{"compound": "BaSrO2", "space_group": "No. 123", "method": "PBEsol+D3(BJ)", "remark": "without LO-TO splitting", "highest optical phonon frequency at Γ [1/cm]": 296}
{"compound": "Heusler Rh2CuSn", "space_group": "No. 225", "system": "biaxially strained by +1.2% in the (001) plane", "method": "MACE-MPA-0 (machine-learned potential)", "remark": "without LO-TO splitting", "highest optical phonon frequency at Γ [1/cm]": 184}
{"compound": "LiGaO2", "space_group": "R-3m", "system": "on the lattice of LiInO2", "method": "DFT-PBEsol", "remark": "without LO-TO splitting", "highest optical phonon frequency at Γ [1/cm]": 465}
{"compound": "PtNi4Cu5", "space_group": "No. 123", "method": "EAM (force field)", "remark": "doubtful: it relaxed to a cell whose proportions differ from the given one's by over 8%; without LO-TO splitting", "highest optical phonon frequency at Γ [1/cm]": 259}
{"compound": "WSeTe", "system": "free-standing 2D crystal, under an in-plane biaxial strain of +2.4%", "method": "rev-vdW-DF2", "remark": "without LO-TO splitting", "highest optical phonon frequency at Γ [1/cm]": 266}
{"compound": "GaS", "system": "sheet, +2.4% biaxial strain in its plane", "method": "PET-OMat-S (machine-learned potential)", "remark": "without LO-TO splitting", "highest optical phonon frequency at Γ [1/cm]": 329}
{"compound": "GaSc5N6", "space_group": "Amm2", "method": "PET-MAD-S 1.6 (machine-learned potential)", "remark": "without LO-TO splitting", "highest optical phonon frequency at Γ [1/cm]": 688}
{"compound": "wurtzite GaN", "space_group": "P63mc", "method": "DFT-PBEsol", "remark": "without LO-TO splitting", "highest optical phonon frequency at Γ [1/cm]": 677, "lab value": "highest zone-centre phonon = 692 cm⁻¹ (300 K, inelastic x-ray scattering)"}
{"compound": "Mg2GeSiO6", "space_group": "No. 146", "method": "MACE-MPA-0 (machine-learned potential)", "remark": "without LO-TO splitting", "highest optical phonon frequency at Γ [1/cm]": 713}
{"compound": "B2 ScAl", "method": "DFT (LDA)", "remark": "without LO-TO splitting", "highest optical phonon frequency at Γ [1/cm]": 296}
{"compound": "SrPbHf2O6", "space_group": "No. 225", "method": "SevenNet-l3i5 (machine-learned potential)", "remark": "without LO-TO splitting", "highest optical phonon frequency at Γ [1/cm]": 821}
{"compound": "InGa3P4", "space_group": "R3m", "system": "-1.5% biaxial strain in the (0001) plane", "method": "DFT-PBEsol", "remark": "without LO-TO splitting", "highest optical phonon frequency at Γ [1/cm]": 384}
{"compound": "2H-Ge", "system": "biaxially strained by +1.2% in the (0001) plane", "method": "DFT (LDA)", "remark": "without LO-TO splitting", "highest optical phonon frequency at Γ [1/cm]": 284, "lab value": "unstrained Ge (4-layer polytype, P63/mmc): highest zone-centre phonon = 299 cm⁻¹ (powder, Raman)"}
{"compound": "lithium niobate-type MgTiO3", "method": "rigid-ion Morse (force field)", "remark": "without LO-TO splitting", "highest optical phonon frequency at Γ [1/cm]": 822, "lab value": "MgTiO3 (R-3): highest zone-centre phonon = 714 cm⁻¹ (powder, 293 K, Raman spectroscopy)"}
{"compound": "InGaSe2", "space_group": "R3m", "system": "+1% biaxial strain in the (0001) plane", "method": "PET-OMat-S+D3(BJ) (machine-learned potential)", "remark": "without LO-TO splitting", "highest optical phonon frequency at Γ [1/cm]": 256}
{"compound": "SnSiGe2", "space_group": "No. 25", "system": "under an applied pressure of 3 GPa", "method": "GFN1-xTB (tight binding)", "remark": "without LO-TO splitting", "highest optical phonon frequency at Γ [1/cm]": 361}